Calculated properties

According to revTPSS, barium tin ruthenium oxide (Ba₂SnRuO₆) (C2/m, #12) has a largest single-site spin moment (m_max) of 1.436 μ_B.

At the r2SCAN meta-GGA level, Rb4K2Ni2O5 (P42/mnm) shows a largest single-site spin moment (m_max) of 1.370 μ_B.

At the PBE+U level, magnesium thallium iron fluoride (MgTl₂FeF₆) (Cmmm, #65) shows a largest single-site spin moment (m_max) of 3.800 μ_B.

According to r2SCAN meta-GGA, LiPd2FeO4 (P4/nmm) has a largest single-site spin moment (m_max) of 3.940 μ_B.

At the r2SCAN meta-GGA level, silver bismuth vanadium oxide (AgBiVO₄) (P4₃22, #95) shows a largest single-site spin moment (m_max) of 0.960 μ_B.

At the PBE+U level, cesium gadolinium chloride (Cs₃GdCl₆) (Fm3̄m, #225) shows a largest single-site spin moment (m_max) of 6.850 μ_B.

According to r2SCAN meta-GGA, cesium potassium cobalt oxide (Cs₂K₄Co₂O₅) (P4₂/mnm, #136) has a largest single-site spin moment (m_max) of 2.440 μ_B.

At the PBE+D3(BJ) level, chromium fluoride (CrF₂) (P2₁/c, #14) (-1.2% biaxial strain parallel to (100)) shows a largest single-site spin moment (m_max) of 3.049 μ_B, a strain energy of 0.984 meV per atom and an avg. in-plane stress (+ = tension) of -0.918 GPa. As measured, unstrained CrF2 (distorted rutile, P21/c) has an ordered moment of 4 μB (for Cr).

At the r²SCAN+rVV10 level, corundum-type Cr₂O₃ (+2% equibiaxial strain in (101̄0), other strain components zero) shows a largest single-site spin moment (m_max) of 2.822 μ_B. Experiment gives unstrained Cr2O3 (R-3c) an ordered moment of 2.48 μB (for Cr, spherical neutron polarimetry).

According to PBE+U, manganese vanadium lead oxide (Mn₄V₃PbO₁₂) (R3̄, #148) has a largest single-site spin moment (m_max) of 4.510 μ_B.

According to r2SCAN meta-GGA, Na2NiGe2O6 (Fdd2) has a largest single-site spin moment (m_max) of 1.670 μ_B.

At the HSE06 hybrid DFT level, manganese zinc telluride (MnZnTe₂) (R3m, #160) (remark: not the ground state) shows a largest single-site spin moment (m_max) of 4.417 μ_B.

According to DFT (PBE), cubic double perovskite Sr₂NiWO₆ has a largest single-site spin moment (m_max) of 1.618 μ_B. When Sr2NiWO6 (tetragonal B-site ordered double perovskite, I4/m) is measured, the ordered moment is 1.9 μB (for Ni, 1.5 K, neutron powder diffraction).

At the r2SCAN meta-GGA level, SbNi₃F₁₂ (Im3̄m, #229) shows a largest single-site spin moment (m_max) of 1.580 μ_B.

At the PBE+U level, Sr₃MnO₄F (Cc, #9) shows a largest single-site spin moment (m_max) of 3.710 μ_B.

According to DFT (PBE), yttrium chromium germanide (YCr₂Ge) (Ama2, #40) has a largest single-site spin moment (m_max) of 1.810 μ_B.

According to optB88-vdW, NiPS₃ (C2/m, #12) (applied [010]–[001] shear of +1.8%) has a largest single-site spin moment (m_max) of 1.056 μ_B. Experiment gives unstrained NiPS3 (C2/m) an ordered moment of 1.05 μB (for Ni, by neutron diffraction).

At the r2SCAN meta-GGA level, NaMnSbO₄ (P4₃22, #95) shows a largest single-site spin moment (m_max) of 4.510 μ_B.

According to DFT-LDA, Mn2SeTe (R3m) (spins ferromagnetic) has a largest single-site spin moment (m_max) of 4.487 μ_B.

According to HSEsol, MnAl2Te4 (I-42m) (+3.6% shear strain between [001] and [100]) has a largest single-site spin moment (m_max) of 4.431 μ_B.

According to DFT (PBE), lithium nickel vanadium oxide (LiNiVO₄) (Cmcm, #63) (applied [010]–[100] shear of +3.6%) has a largest single-site spin moment (m_max) of 1.545 μ_B, a strain energy of 2.162 meV per atom and a shear stress of 1.796 GPa.

At the PBE+U level, magnesium manganese oxide (Mg₃Mn₂O₆) (R3̄c, #167) shows a largest single-site spin moment (m_max) of 4.530 μ_B.

According to PBEsol+U, sodium nickel titanium oxide (Na₂NiTiO₄) (P2/m, #10) (-0.75% biaxial strain parallel to (100)) has a largest single-site spin moment (m_max) of 1.738 μ_B.

According to PBE+U, FeNi₂As₂O₉ (P1, #1) has a largest single-site spin moment (m_max) of 4.240 μ_B.